At the HSE06 level, Co substituting for Al (4-fold site) in Ca2Al2O5 [Ima2] (1 in 8) shows a lattice constant a of 14.48 Å, a lattice constant b of 5.390 Å, a lattice constant c of 5.235 Å, a mean distance from the doped site to its 4 nearest neighbours of 1.855 Å and a change in volume per atom of 0.616 %.

According to r2SCAN, Ta2PtCoCu2Al2 [P-4m2, no. 115] has a lattice constant a of 4.260 Å, a lattice constant c of 6.208 Å, a density of 11.75 g/cm³, a mean distance to the nearest neighbour of 2.605 Å and a mean distance from Co to its 8 nearest neighbours of 2.590 Å.

In the lab, CdS (P63mc) shows a density of 4.82 g/cm³ (300 K). At the HSE06 level, CdS [R3m] shows a lattice constant a of 4.166 Å, a lattice constant c of 40.71 Å, a density of 4.705 g/cm³, a mean distance to the nearest neighbour of 2.548 Å and a shortest distance between two atoms of 2.547 Å.

At the r2SCAN level, the point defect Sn$_{Al}$ in AlV$_3$Zr$_2$ [R-3m] (substitution level 1/4) shows a lattice constant a of 5.109 Å, a lattice constant c of 13.63 Å, a mean distance from the doped site to its 12 nearest neighbours of 2.910 Å and a change in volume per atom of 1.382 %.

According to r2SCAN+D3(BJ), Mo4S5Te3 [Pm] has a lattice constant a of 5.686 Å, a lattice constant b of 3.302 Å and a lattice constant c of 13.38 Å.

Experimentally, Ca4OCl6 (P63mc) has a = 9.07, c = 6.86 Å. According to r2SCAN, Ca4OCl6 [P63mc] has a lattice constant a of 9.055 Å and a lattice constant c of 6.850 Å.

According to PBEsol, BiSc$_4$Te$_2$Se [P2/m] has a lattice constant a of 7.039 Å, a lattice constant b of 4.039 Å and a lattice constant c of 7.062 Å.

According to r2SCAN, the point defect Cu$_{Ag}$ (site 2 of 2) in Al$_5$Ag [P3m1] (substitution level 1/8) has a lattice constant a of 2.849 Å, a lattice constant c of 27.40 Å, a mean distance from the doped site to its 12 nearest neighbours of 2.787 Å and a change in volume per atom of -0.842 %.

Experiment gives CeCo3B2 (P6/mmm) a = 5.061, c = 3.038 Å (diffraction). At the r2SCAN level, CeCo3B2 [P6/mmm] shows a lattice constant a of 5.025 Å and a lattice constant c of 2.974 Å.

According to r2SCAN, the point defect Sc$_{Zr}$ (site 1 of 2) in TiZr$_3$O$_8$ [Cmmm] (substitution level 1/6) has a lattice constant a of 6.772 Å, a lattice constant b of 6.805 Å, a lattice constant c of 6.354 Å, a mean distance from the doped site to its 6 nearest neighbours of 2.107 Å and a change in volume per atom of -0.197 %.

According to r2SCAN, the point defect Bi$_{Ti}$ in Ti$_2$ScBa$_3$O$_9$ [P-3m1] (substitution level 1/4) has a lattice constant a of 5.788 Å, a lattice constant c of 7.106 Å, a mean distance from the doped site to its 6 nearest neighbours of 2.088 Å and a change in volume per atom of 2.746 %.

According to r2SCAN, the point defect Lu$_{Sc}$ in In$_3$Zn$_3$Sc$_2$ [Pmmm] (substitution level 1/8) has a lattice constant a of 4.271 Å, a lattice constant b of 4.283 Å, a lattice constant c of 8.503 Å, a mean distance from the doped site to its 12 nearest neighbours of 3.049 Å and a change in volume per atom of 0.742 %.